{"compound": "vacancy-ordered double perovskite Cs2HfI6", "method": "r²SCAN", "bulk modulus [GPa]": 10}
{"compound": "LaRuSi", "space_group": "#129", "method": "PET-MAD-S 1.6 (machine-learned potential)", "volume [Å³ per atom]": 21.5, "measured": "volume 20.92 Å³/atom (diffraction)"}